First-principles data

ScInN₂(110) [P4/mmm, No. 123], t_film = 6.9 Å by LDA → E_surf 1.26 J m⁻²
BaSrF₂Cl₂(110) [Imma, No. 74], t_film = 6.5 Å by PBE+D4 → EA 1.49 eV
HfZrGe2S8 [P422], N substituting for S, 12.5% N by GGA-PBE → DOS within ~0.4 eV of EF 0.271 states/eV per atom
SrZrO3 [Pnma], (001) surface, 11.5 Å film by GGA-PBE → EA 1.67 eV
O3-sodium cobalt oxide, neutral Na vacancy, 28 atoms per supercell by WC → calculated largest Eg near the Fermi energy 0.806 eV, calculated energy gap between occupied and unoccupied states 0.000 eV
TaTiC₂(110) [P4/mmm, No. 123], t_film = 6.6 Å by GGA-PBEsol → DOS within ~0.2 eV of EF 0.251 states/eV per atom
SnSb₂Te₄ [R3̄m, No. 166], 2D sheet, 1 ML by TPSS → calculated bandgap 0.65 eV
cubic silver oxide [Pn3̄m, No. 224] by optB88-vdW → cell volume per atom 18.6 Å3/atom [measured: volume = 17.50 Å³/atom (diffraction)]
nickel, substitutional Pt, on 1 of 27 sublattice sites by revPBE (remark: doubtful: it includes the strain energy of another functional's geometry) → ΔE_sub -0.19 eV
Sc₄AlInN₆ [C2/m, No. 12], Cd on the Sc site (site 1 of 2), on 1 of 8 sublattice sites by GGA-PBE → net μ_spin per cell 1 μ_B, largest local spin magnetic moment μ_spin 0.161 μ_B
Mn3Al [Fm-3m] by LDA (remark: not the ground state; doubtful: the run may have ended in a false, metastable or unconverged electronic or spin state) → net magnetization 0.45 μB per atom
wurtzite silicon carbide, at a (0001) biaxial strain of -0.75% by GGA-PBEsol → lattice constant a 3.052 Å, cell length c 5.068 Å [measured: unstrained SiC (2H (wurtzite), P63mc): a = 3.08, c = 5.05 Å]